First-principles data

Q: What does r²SCAN+rVV10 give for maslovite (BiPtTe)?
A: The volume is 25 Å³/atom.

Task: estimate the r²SCAN with independent particles and HSE06's gap result for RbBaLaTi3O9 (Cm) (gap: HSE06, wavelength: 1550, thickness: 500).
Answer: spread of the onset of absorption between polarisations 0.37 eV, absorption coefficient at 1550 nm 0.00 per μm, electronic permittivity by independent particles 4.94 and Abbe number 22.3

Q: What does r²SCAN give for Cu2SiSeS2 (Imm2)?
A: The density-of-states mass of the electrons is 0.84 mₑ, the electron mass in the lightest direction is 0.16 mₑ, the electron mass in the heaviest direction is 1.59 mₑ, the electrons' distance to the next band at their edge is 1.80 eV, the density-of-states mass of the holes is 2.10 mₑ and the hole mass in the lightest direction is 0.37 mₑ.

Task: estimate the r²SCAN+rVV10 result for KCu2NbS4 (P2).
Answer: net magnetic moment 0.0 μB/atom

Q: What does r²SCAN give for wurtzite-derived ZnSiN2?
A: The theoretical least direct gap is 4.15 eV.

Task: estimate the r²SCAN result for NaCu4As2 (R-3m).
Answer: density 6.24 g/cm³, energy above competing phases 1 meV/atom and states at Fermi level 0.27 per eV per atom

Task: estimate the GGA-PBE result for Pt3Se2I2 (R3m).
Answer: formation energy -0.1 eV/atom

Q: What does r²SCAN give for NaHCl2 (C2/m)?
A: The electronic permittivity by r2SCAN is 2.41.

Task: estimate the r²SCAN+rVV10 with independent particles and HSE06's gap, where absorption reaches 1 per μm result for LiIn3Br6 (P2_1/c) (remark: by direct transitions alone, 0.39 eV above the indirect gap).
Answer: photon energy at which absorption reaches 1 per μm 2.58 eV

Q: What does r²SCAN give for Cs4(N3)3Br (Im-3)?
A: The highest vibration at Γ, without the longitudinal shift is 2092 cm⁻¹, the strongest Raman line between 120 and 400 cm⁻¹ is 125 cm⁻¹, the scattering efficiency of the strongest Raman line between 120 and 400 cm⁻¹ is 969.0 10⁻⁹ per cm and steradian, the scattering efficiency of all the Raman lines between 120 and 400 cm⁻¹, longitudinal ones aside is 1025.7 10⁻⁹ per cm and steradian and the share of the strongest Raman line between 120 and 400 cm⁻¹ in the spectrum's area is 89 %.

Q: What does r²SCAN+rVV10 with independent particles and HSE06's gap, where absorption reaches 1 per μm give for Ti2O3(C2O4) (C2/m) (gap: HSE06, wavelength: 589, thickness: 500)?
A: The photon energy at which absorption reaches 1 per μm is 4.06 eV.

Task: estimate the GGA-PBE result for Ti2NbGaB4 (P3m1).
Answer: net magnetic moment 0.0 μB/atom

Task: estimate the r²SCAN+rVV10 result for LiSc4Se5 (I4/m).
Answer: formation energy -1.9 eV/atom

Q: What does a learned potential, which relaxed it where DFT didn't give for Zr3Mo2Si3B (P63/mcm)?
A: The volume, as a learned potential alone relaxes it is 15.32 Å³ per atom, the formation energy, as a learned potential alone relaxes it is -0.746 eV per atom and the energy above rivals, as a learned potential alone relaxes it is 78 meV per atom.

Task: estimate the DD-r²SCANH with spin-orbit coupling result for Ca3Sn2Se5 (R-3m).
Answer: excess of the least direct gap over the band gap by DD-r2SCANH 0.00 eV

Task: estimate the GGA-PBEsol result for Li3IrPd2 (P-3m1).
Answer: phonon-limited resistivity at 300 K along the best direction 3.76 μΩ cm, ratio of the highest to the lowest resistivity by direction 39.98, phonon-limited resistivity at 77 K by Ziman's formula 0.94 μΩ cm, rise of the phonon-limited resistivity with temperature at 300 K 0.36 % per K, Drude lifetime of the electrons at 300 K 22.2 fs and plasma energy in PBEsol 6.29 eV

Q: What does a constant relaxation time in r²SCAN with spin-orbit coupling give for Na4CuAgSb2 (C2/m) (temperature: 300, doping: 18)?
A: The Seebeck coefficient with 10¹⁸ electrons per cm³ at 300 K from the bands alone is -376 μV/K and the Seebeck coefficient with 10¹⁸ holes per cm³ at 300 K from the bands alone is 437 μV/K.

Task: estimate the r²SCAN result for Bi2ThO5 (C2/m).
Answer: volume 17 Å³/atom

Q: What does r²SCAN+rVV10 give for Ba3Sn4F2 (I4/mmm)?
A: The net magnetic moment is 0.0 μB/atom.

Task: estimate the GGA-PBE result for V2MoB4 (Immm).
Answer: density 6.40 g/cm³, energy above competing phases 49 meV/atom, cohesive energy 6.68 eV/atom and states at Fermi level 0.40 per eV per atom

Q: What does Boltzmann equation in r²SCAN give for Pr2O2Se (P-3m1) (temperature: 300)?
A: The mean lattice thermal conductivity at 300 K by the Boltzmann equation in r2SCAN is 13.25 W/(m K), the lattice thermal conductivity in r2SCAN at 300 K in the worst direction is 10.14 W/(m K), the ratio of the lattice thermal conductivity in r2SCAN at 300 K in the best direction to that in the worst is 1.5, the mean width of the phonons, as a share of their frequency, in r2SCAN at 300 K is 1.3 % and the share of the lattice thermal conductivity that is tunnelling between modes at 300 K by the Boltzmann equation in r2SCAN is 1 %.

Q: What does HSE give for SrPbO3 (R3c)?
A: The theoretical least direct gap is 1.28 eV and the theoretical band gap with spin-orbit coupling is 1.26 eV.
Experiment gives SrPbO3 (Pnma) a band gap of 1.76 eV (optical).

Task: estimate the r²SCAN result for C15 YFe2 (Fd-3m).
Answer: density 6.68 g/cm³, energy above competing phases 56 meV/atom, cohesive energy 4.44 eV/atom and states at Fermi level 1.14 per eV per atom

Task: estimate the r²SCAN result for PbP2O6 (P2_1/c).
Answer: formation energy -2.2 eV/atom